triclinic Ge4La5Y (P1) by r²SCAN → volume 29.8 Å³/atom
rhombohedral GaLa3P4 (R-3m) by r2SCAN+rVV10 → volume 24.6 Å³/atom
trigonal BiO6OsTc (P-31c) by r²SCAN → volume 13.1 Å³/atom
1T'-TaTe2 (C2/m) by r2SCAN+rVV10 → volume 26.7 Å³/atom; vs expt.: volume = 26.32 Å³/atom (diffraction)
monoclinic O6SiZr2 (P21/c) by r²SCAN → volume 10.5 Å³/atom
BaZn2AsP (P21/c) by r²SCAN → volume 23.1 Å³/atom
Cu5(BO3)Se (Pnma) by r2SCAN+rVV10 → volume 11.8 Å³/atom
monoclinic CoGe2Mn (P21) by r²SCAN → volume 13.0 Å³/atom
trigonal Fe3Mn3Si2Ti3Zr (P3m1) by r²SCAN → volume 13.6 Å³/atom
triclinic Ni5O5·H2O (P-1) by r2SCAN+U+rVV10 → volume 8.6 Å³/atom
rhombohedral Ba3C6He (R-3m) by r²SCAN → volume 17.0 Å³/atom
monoclinic Ga2O5Zr (P21/c) by r²SCAN → volume 10.4 Å³/atom
YAg2ScO4 (P2/c) by r²SCAN → volume 15.1 Å³/atom
orthorhombic Co2GaMn3 (Cmmm) by r²SCAN → volume 12.5 Å³/atom
trigonal Ge2MnPd (P-3m1) by r²SCAN → volume 16.8 Å³/atom
Ti2Zn3Si (P-1) by r²SCAN → volume 14.7 Å³/atom
monoclinic BiNbO4 (Cc) by r²SCAN → volume 18.2 Å³/atom; vs expt.: BiNbO4 (P-1): volume = 13.55 Å³/atom (diffraction)
orthorhombic Ge3N5Y (Pna21) by r²SCAN → volume 12.5 Å³/atom
triclinic Fe3O6Ti (P1) by r2SCAN+U → volume 10.4 Å³/atom
wurtzite OZn (P63mc) by r²SCAN → volume 11.8 Å³/atom; vs expt.: volume = 11.80 Å³/atom (diffraction)
tetragonal AlO5ScTi (P4/nmm) by r²SCAN → volume 11.9 Å³/atom
orthorhombic Al4N5Y (Pca21) by r²SCAN → volume 11.4 Å³/atom
MgMnGe (P4/nmm) by r²SCAN → volume 17.5 Å³/atom; vs expt.: volume = 17.21 Å³/atom (diffraction)
orthorhombic F6NiPd2 (Pbcn) by r2SCAN+U → volume 12.8 Å³/atom
triclinic CrF7W (P-1) by r2SCAN+U+rVV10 → volume 12.9 Å³/atom
α-MnS (Fm-3m) by r²SCAN → volume 17.2 Å³/atom; vs expt.: volume = 17.82 Å³/atom (diffraction)
orthorhombic As2IrMgSe6 (Pca21) by r2SCAN+rVV10 → volume 21.4 Å³/atom
LaNiB (Pbam) by r²SCAN → volume 16.7 Å³/atom
orthorhombic Ga2Ni2O5 (Cmcm) by r2SCAN+U → volume 9.9 Å³/atom
Sc3GaO4 (P-1) by r²SCAN → volume 12.8 Å³/atom
CoSnNbO6 (P321) by r2SCAN+U+rVV10 → volume 10.6 Å³/atom
NiSiO4 (P1) by r2SCAN+U → volume 12.1 Å³/atom